compound  symmetry  case  experiment  method  remark  result
cubic SbK3  Fm-3m  -  band gap 1.4 eV (cubic, p-type photocathode)  PBE  -  computed band gap 0.74 eV
Ga5AlN6  Cm  -2.4% uniaxial strain along [010]  -  LDA  -  hole mass (harmonic mean over directions) 0.480 m_e
CsLiCoF₄  P4/mmm  at 1.5 GPa  -  r²SCAN+rVV10  -  computed band gap 0.00 eV
TlPbCl2Br  Pmma  at 6 GPa  -  HSE06@PBE  -  computed smallest direct gap 2.341 eV
Sb₄S₃Se₃  Pm  +1% uniaxial strain along [010]  Sb4S3Se3 (alloy, Pnma): band gap 1.33 eV (nanostructure, optical absorption)  PBE+D3(BJ)  -  computed band gap 0.85 eV
ferroelectric lithium metaniobate  R3c  -  a = 5.148 Å (single crystal), density 4.64 g/cm³ (298 K)  PBE  -  lattice constant a 5.183 Å; lattice constant c 14.00 Å; density 4.524 g/cm³; mean distance to the nearest neighbour 1.923 Å
LuAl3O6  R3  +0.8% uniaxial strain along [1-100]  -  r2SCAN  doubtful  hole mass (harmonic mean over directions) 2.440 m_e
Ca₃ZnO₄  R3̄m  -  -  MACE-MPA-0 (machine-learned potential)  -  elastic Debye temperature 475.7 K
HfVCo7  Cmme  -  -  PBE  -  net moment 0.79 μB/atom
Ca₂GdTaO₆ double perovskite  -  -  -  PBE+U  -  net moment 0.70 μB/atom
Mg₂STe  P3m1  -  -  PBEsol  -  mean electron mass 0.23 m_e
Pb2FeNbO6  P4/mmm  -  PbFe0.5Nb0.5O3 (alloy, rhombohedral perovskite, R3): ordered moment 2.55 μB (polycrystal, for Fe, 4.2 K, neutron diffraction)  LDA (VWN)  -  density of states within about 0.2 eV of the Fermi level 0.328 states/eV per atom; spin polarisation near the Fermi level -48.21 %; largest spin moment on one atom 2.746 μB
LiNaO₂  P4/mmm  -  -  MACE-MPA-0 (machine-learned potential)  -  volume 11.3 Å³/atom
Mg₂SSe  P3m1  +1% uniaxial strain along [0001]  -  PBEsol  -  static permittivity 7.1
zinc germanium dinitride (ZnGeN₂)  P6̄m2  -  -  optB88-vdW  -  energy of formation 0.59 eV/atom
Pb₂Zn₅S₆Se  R3m  -  -  LDA  doubtful: the gap is so narrow that the bands may be inverted  hole mass (harmonic mean over directions) 0.518 m_e
NbW  Cmmm  -0.75% uniaxial strain along [010]  -  PET-OMat-S (machine-learned potential)  -  lowest optical phonon at the zone centre (negative if imaginary) 149.7 cm⁻¹
Ag₅CuSn₂  Pmm2  +1% uniaxial strain along [010]  -  r2SCAN  -  computed band gap 0.00 eV
wurtzite zinc telluride  P6₃mc  -  a = 4.31, c = 7.09 Å (hexagonal high-temperature form, high-temperature form, above 430 C); ZnTe (zincblende, F-43m): density 5.72 g/cm³ (300 K)  PBEsol  -  density 5.766 g/cm³; mean distance to the nearest neighbour 2.622 Å; lattice constant a 4.272 Å; lattice constant c 7.032 Å; mean distance from the Zn site to its 4 nearest neighbours 2.623 Å
CuPt-ordered Ga₂PAs  -  +2.4% uniaxial strain along [0001]  -  GFN1-xTB (tight binding)  -  volume 23.5 Å³/atom
Te  P4/mmm  -  -  PBE  -  density of states within about 0.4 eV of the Fermi level 0.572 states/eV per atom
caesium silver bismuth bromide (Cs₂AgBiBr₆)  P4/mmm  P4/mmm order with 67% unlike pairs  -  MACE-MPA-0 (machine-learned potential)  -  energy relative to the Fm-3m order 26.82 meV/atom
MnFe₂Ni₃  C2/m  -1.5% biaxial strain in the (100) plane, other dimensions held  -  MEAM (force field)  -  energy relative to the unstrained cell 6.565 meV/atom; mean in-plane stress, positive in tension -6.299 GPa
Pb₂SSe  Amm2  -  -  rev-vdW-DF2  -  hole mass (harmonic mean over directions) 0.214 m_e
GaAlP₂  P4̄m2  at 1.5 GPa  -  MACE-MPA-0 (machine-learned potential)  without LO-TO splitting  top optical phonon 426 cm-1
LaSc₂RuO₆  R3  +4.5% shear strain between [0001] and [1-100]  -  r2SCAN  -  largest spin moment on one atom 0.624 μB
NbW₃Se₈  Pmm2  -3% biaxial strain in the (010) plane, other dimensions held  -  GFN1-xTB (tight binding)  -  density of states within about 0.4 eV of the Fermi level 0.326 states/eV per atom; energy relative to the unstrained cell 19.77 meV/atom; mean in-plane stress, positive in tension -5.928 GPa
NiPt  R3̄m  -  NiPt (disordered, Fm-3m): saturation moment per atom 0.25 μB (disordered, vibrating sample magnetometer)  WC  -  net moment 0.47 μB/atom
CrCoAs  P4/nmm  -  -  PBEsol  -  density of states within about 0.2 eV of the Fermi level 0.963 states/eV per atom; spin polarisation near the Fermi level 58.91 %; largest spin moment on one atom 1.850 μB
InAlGa₂O₆  R3  +1% uniaxial strain along [1-100]  -  PBE0@PBE  -  computed band gap 4.61 eV
Co₂ZnO₃  C2/m  no spin  -  PBEsol  -  density of states within about 0.4 eV of the Fermi level 1.129 states/eV per atom
WMoO₆  -  2D sheet  -  r²SCAN+rVV10  -  computed smallest direct gap 2.458 eV